Pt4Y3 in R-3, no. 148; r²SCAN; formation energy -1.3 eV/atom
V5Ge3 in I4/mcm; GGA-PBEsol; formation energy -0.4 eV/atom; vs measured: formation enthalpy = -331.8 kJ/mol (tetragonal, 298 K)
Cu2NiSn in F-43m, no. 216; MACE-MPA-0 (machine-learned potential); formation energy 0.0 eV/atom; vs measured: Cu2NiSn (alloy, Fm-3m): formation enthalpy = -56.39 kJ/mol, or -0.1461 eV/atom (298 K, tin solution drop calorimetry)
Ba2SrNb3O9 in P4/mmm; SevenNet-l3i5 (machine-learned potential); formation energy -2.8 eV/atom
Br4Cd2F2Zn in P4/mmm, no. 123; SCAN (remark: doubtful: it includes the strain energy of another functional's geometry); formation energy -1.4 eV/atom
KNbO3 in Amm2, started as Pm; BLYP (remark: doubtful: it includes the strain energy of another functional's geometry); formation energy -2.5 eV/atom; vs measured: formation enthalpy = -1336 kJ/mol (orthorhombic perovskite, powder, 298 K, oxide melt solution calorimetry with thermochemical cycle)
MgPbS2 in R3m, no. 160; PET-MAD-S 1.6 (machine-learned potential); formation energy -1.1 eV/atom
BaPtSb in P-6m2, no. 187; GGA-PBEsol; formation energy -0.9 eV/atom
Al2LaLuO6 in P4/mmm, no. 123; r2SCAN+D3(BJ)-ATM; formation energy -3.6 eV/atom
PbS2Zn in R-3m, no. 166; SevenNet-0 (machine-learned potential) (remark: doubtful: it includes the strain energy of another functional's geometry); formation energy -0.5 eV/atom
In3N6Sc2Y in I4mm, no. 107; GGA-PBEsol; formation energy -0.9 eV/atom
B6Cr2Th in Immm, no. 71; SevenNet-l3i5 (machine-learned potential); formation energy -0.6 eV/atom
CoNi4Si10 in R-3m; LDA; formation energy -0.5 eV/atom
Ag3In3Sn2 in Pmm2; LDA; formation energy 0.1 eV/atom
FeLa2O6Sc in R-3, no. 148; GGA-PBEsol (remark: doubtful); formation energy -3.0 eV/atom
HfS4Zr in P4/mmm, no. 123; SevenNet-0 (machine-learned potential); formation energy -1.4 eV/atom
AuCuIn in P3m1; RPBE; formation energy 0.0 eV/atom
RhCo2Ag in P3m1; GGA-PBE; formation energy 0.2 eV/atom
TaTiW2 in P2/m; r2SCAN+SOC (remark: doubtful: it includes the strain energy of another functional's geometry); formation energy 0.0 eV/atom
CMo2N2Ta in P-6m2, no. 187; rSCAN (remark: doubtful: it includes the strain energy of another functional's geometry); formation energy -0.7 eV/atom
CoRh in P-3m1, no. 164; PW91 (remark: doubtful: it includes the strain energy of another functional's geometry); formation energy 0.1 eV/atom
Cd4SeTe3 in P-43m, no. 215; PET-OMAD-S (machine-learned potential); formation energy -0.4 eV/atom
C2Co3Mg2Ni3 in P4mm, no. 99; LDA (remark: doubtful: it includes the strain energy of another functional's geometry); formation energy -0.2 eV/atom
In2Ga3AuSb6 in P3m1; PET-OMAD-S (machine-learned potential); formation energy 0.0 eV/atom